Benchmark for alpha-Li3AlH6

Bulk modulus: calculated: r2SCAN+rVV10 38 GPa; r2SCAN meta-GGA 37 GPa | measured: 32 GPa (powder, synchrotron X-ray diffraction in a diamond anvil cell)